First-principles data

crystal; symmetry; experiment; functional; remark; volume [Å³/atom]
Si₄TaW; Cmmm; -; PET-OMat-S (machine-learned potential); -; 14.2
B3 AlP; -; -; DFT (LDA); -; 20.0
Al₅As₆In; P3m1; -; GFN1-xTB (tight binding); -; 22.4
Rh₃Se₈; R3̄; volume 19.29 Å³/atom (diffraction); DFT-PBE; -; 20.5
MgO₄SiZn; Imma; -; DFT-PBE; -; 9.9
ordered NiGe₀.₁₂₅Si₀.₈₇₅; Pm; -; PET-OMat-S (machine-learned potential); -; 12.3
ordered Hf₀.₂₅Zr₀.₂₅Ti₀.₅O₂; Imm2; -; MACE-MPA-0 (machine-learned potential); -; 11.8
CaCrO4; I41/amd; volume 13.89 Å³/atom (diffraction); RPBE; -; 14.7
I₂Sr; Pnma; volume 42.38 Å³/atom (diffraction); MACE-MPA-0 (machine-learned potential); -; 45.0
HfMoO₅; Pmn2₁; -; PET-MAD-S 1.6 (machine-learned potential); -; 14.3
rock-salt SnTe; Fm-3m; volume 31.45 Å³/atom (diffraction); SevenNet-l3i5 (machine-learned potential); -; 33.0
chalcopyrite CdSnP2; I-42d; -; DFT-r2SCAN; -; 25.5
ordered In₀.₅Ga₀.₂₅Al₀.₂₅Sb₀.₇₅As₀.₂₅; Pmm2; -; PET-OMat-S (machine-learned potential); -; 31.5
ordered YSc₁.₅In₁.₅N₄; Pmm2; -; DFT-PBE; -; 12.9
N₃Na; C2/m; -; DFT-PBEsol; -; 14.4
HfO₆PbSrTi; Pmmm; -; DFT-PBEsol; -; 13.0
C54 Si₂Ti; -; volume 14.14 Å³/atom (diffraction); SevenNet-0 (machine-learned potential); -; 14.2
PbZn₃; Pm3̄m; -; MACE-MPA-0 (machine-learned potential); -; 20.3
ordered PtPd₃Si₀.₅Ge₃.₅; Cm; -; DFT-r2SCAN; -; 16.1
InTe; P6₃/mmc; InTe (Fm-3m): volume 29.22 Å³/atom (diffraction); PBE+D3(BJ); -; 35.4
InGaAlSb3; Pm; -; PET-OMat-S+D3(BJ) (machine-learned potential); -; 30.9
Be3HgS2Se2; R3m; -; DFT-PBEsol; -; 18.0
PbCaTi2O6; I-42m; -; DFT-PBE; -; 12.0
BiSr₂; I4/mmm; volume 36.98 Å³/atom (diffraction); PET-OMat-S (machine-learned potential); -; 40.2
CdMnO₂; Cm; -; PET-OMat-S (machine-learned potential); -; 15.6
Ge₂NiPt; P2₁/c; -; PET-OMat-S (machine-learned potential); -; 15.3
SnGeSi4O12; C2; -; MACE-MPA-0 (machine-learned potential); -; 12.0
Ba3SrF4I4; I4mm; -; DFT-PBE; doubtful; 31.5
Ag₄Bi₃Li₈Sb; P4̄3m; -; MACE-MPA-0 (machine-learned potential); -; 19.4
Ga₂InO₆Sc; P3̄m1; -; DFT-PBEsol; -; 11.2
CsI₆RbSn; F4̄3m; -; DFT (LDA); -; 40.3
GaAl3PAs3; R3m; -; PET-OMAD-S (machine-learned potential); -; 22.2